Computed values

Calculations on CuZnSn4O10 in Amm2 with MACE-MPA-0 (machine-learned potential) yield a lowest optical phonon frequency at Γ (imaginary shown as negative) of -34.46 1/cm.
With DFT-r2SCAN, we obtain for Ba₃HfTi₂O₉ in No. 25 (remark: doubtful) a hole conductivity effective mass (directional harmonic mean) of 1.334 m_0.
Calculations on MgPbGe₂N₄ in No. 8 (at 2 GPa) with rev-vdW-DF2 yield a calculated band gap Eg of 1.13 eV.
With DFT-PBEsol, we obtain for BaAg₂ZrTe₄ in No. 35 a volume per atom of 32.7 Å^3/atom.
Calculations on ReO3-type tungstia (+2.4% uniaxial strain along [111]) with MACE-MPA-0 (machine-learned potential) yield a strain energy Es of 4.353 meV atom⁻¹ and a tension-positive uniaxial stress of 4.088 GPa.
Calculations on a 2D sheet of ordered Hf₀.₅Zr₀.₅PCl with DFT-PBEsol (remark: doubtful) yield an ionization potential of 6.56 eV.
Calculations on silver tetrafluoroaurate in No. 140 with DFT-PBE yield an electron effective mass of 1.70 m_0.
With DFT-r2SCAN, we obtain for Mn₆IrPd in No. 187 a N(E) within ~0.2 eV of EF of 0.765 states/eV per atom.
With DFT-HSE06, we obtain for Hg₂ZnS₃ in No. 156 (on the lattice of Cd2ZnS3) a calculated minimum direct energy gap of 1.005 eV.
Calculations on InAl₅As₆ in No. 156 with MS2 yield a calculated minimum direct energy gap of 1.603 eV.
With MACE-MPA-0 (machine-learned potential), we obtain for CaAl2ZrO6 in P4/mmm (remark: without LO-TO splitting) a highest optical phonon frequency at Γ of 818 1/cm.
When Ba2NiWO6 (Fm-3m) is measured, the ordered moment is 2.3 μB (perovskite, for Ni, neutron diffraction). With DFT-PBEsol, we obtain for Ba2NiWO6 in Fm-3m a max. atomic spin moment ms of 1.580 μ_B.
With DFT-PBEsol, we obtain for MgBiVO₅ in No. 14 (+0.8% biaxial strain in the (001) plane) a strain energy Es of 0.605 meV atom⁻¹ and an average of the two in-plane principal stresses (tension taken as positive) of 1.040 GPa.
Calculations on V2SnGeH2 in Pmm2 with PET-OMat-S (machine-learned potential) yield a lowest optical phonon frequency at Γ (imaginary shown as negative) of 92.34 1/cm.
Calculations on lutetium sesquiselenide in No. 167 with TPSS (remark: doubtful: the result may have an error that comes from the set-up or the analysis) yield a hole conductivity effective mass (directional harmonic mean) of 0.323 m_0.
With WC, we obtain for PtNi₅Al₂ in No. 166 (remark: doubtful) a N(E) within ~0.2 eV of EF of 0.780 states/eV per atom.
With DFT-PBEsol, we obtain for Ti₂PdZn in No. 123 a density ρ of 7.349 g/cm^3, a mean NN distance of 2.696 angstrom, a unit cell dimension a of 3.184 angstrom, a cell parameter along the c axis of 5.961 angstrom and an average nearest-neighbor distance at the 14-coordinate Ti site of 2.879 angstrom.
Calculations on HfZr₂N₃ in No. 15 with SevenNet-l3i5 (machine-learned potential) yield an isotropic shear modulus μ (Hill approximation) of 122.3 GPa, a Hill Young's modulus EH of 315.6 GPa, a maximum zone-centre phonon frequency ω_max of the modelled cell of 490.2 1/cm, an energy relative to the ordered Immm structure of -0.133 meV atom⁻¹, a VRH Poisson's ratio of 0.290 and a polycrystalline P-wave velocity of 6.687 km/s.
Calculations on Sr₂ZrMnO₆ in No. 123 with SevenNet-0 (machine-learned potential) (remark: not the ground state) yield a volume per atom of 13.4 Å^3/atom.
Experimentally, Al2ZnO4 (Fd-3m) has a volume of 9.46 Å³/atom (diffraction). With MACE-MPA-0 (machine-learned potential), we obtain for Al₂ZnO₄ spinel in No. 227 a volume per atom of 9.8 Å^3/atom.
With DFT-PBEsol, we obtain for PbSnF₂Br₂ in No. 99 a calculated minimum direct energy gap of 2.134 eV.
With PET-OMAD-S (machine-learned potential), we obtain for TaPtSi2 in Pmn21 a lowest optical phonon frequency at Γ (imaginary shown as negative) of 51.12 1/cm.
With HSEsol, we obtain for a 2D sheet of cadmium difluoride (+3.2% uniaxial strain along a shortest lattice vector, other dimensions held) a calculated band gap Eg of 5.74 eV.
With DFT (LDA), we obtain for titanium disulphide in No. 194 a lowest optical phonon frequency at Γ (imaginary shown as negative) of 20.67 1/cm.